Calculated properties

crystal  symmetry  case  functional  cell volume per atom [Å³/atom]  lab value
Ti4Au2Al3  I4/mmm  -  DFT (r2SCAN)  16.4  -
CdBe7Ge8N16  P1  -  r²SCANh  9.6  -
Y2MgAs2Te  P4/nmm  -  DFT (r2SCAN)  25.2  -
Be3Al2N4  P63/mmc  -  hybrid DFT (HSE06)  8.4  -
GaAlIr2Te8  P2  -  r²SCAN+D4  25.6  -
HgMo2Te4  P-3m1  -  r²SCAN+rVV10  26.5  -
AuHf2(PO4)3  C2  -  DFT (r2SCAN)  14.4  -
SmTa26C27  P-3m1  -  DFT (r2SCAN)  11.3  -
ScAu2Al  P63/mmc  -  revTPSS  18.1  -
NaBaB5O9  P21/c  -  DFT (r2SCAN)  11.7  -
LiTlO2  P-3m1  -  r²SCAN+rVV10  12.2  -
Ta4Mo9As4  C2/m  no spin  DFT (r2SCAN)  16.8  -
CrTi3N4  Pm-3m  -  DFT (r2SCAN)  9.3  -
Cu2SiS3  Imm2  -  DFT (r2SCAN)  17.4  -
Ca7Fe8BTe8O48  P1  -  r²SCAN+U  12.7  -
Os2Ga5Si  Cmm2  -  DFT (r2SCAN)  17.5  -
Ba2PdGe  P21/m  -  DFT (r2SCAN)  32.2  -
Sr2CdS3  P-3m1  -  DFT (r2SCAN)  24.9  -
AlMoO3  P21/m  -  r²SCAN+U  11.9  -
AgVF6  P21/c  -  DFT (r2SCAN)  14.4  -
YPd  Cmcm  -  DFT (r2SCAN)  22.3  -
triniobium tin  P4/mmm  -  DFT (r2SCAN)  18.8  Nb3Sn (Pm-3n): volume = 18.33 Å³/atom (diffraction)
LaCoN2  P4/nmm  -  DFT (r2SCAN)  13.0  -
Cs4Zn5W6O25  R3  -  DFT (r2SCAN)  20.4  -
Ce3(PO4)4  P3221  -  DFT (r2SCAN)  16.0  -
MgBe2N2  P-3m1  -  DFT (r2SCAN)  7.6  volume = 7.70 Å³/atom (diffraction)
LuWO5  C2/c  -  hybrid DFT (HSE06)  19.4  -
Ti17O32  Imm2  -  DFT (r2SCAN)  11.3  -
magnesium aluminum oxide  Pnma  -  DFT (r2SCAN)  9.8  MgAl2O4 (Fd-3m): volume = 9.45 Å³/atom (diffraction)
Ni5Ga2SiB2  P4/mbm  -  DFT (r2SCAN)  10.3  -
Ba4Zn4Ge19  R3c  -  DFT (r2SCAN)  23.1  -
NaCaSn3GeAs4  Pm  -  r²SCAN+rVV10  24.6  -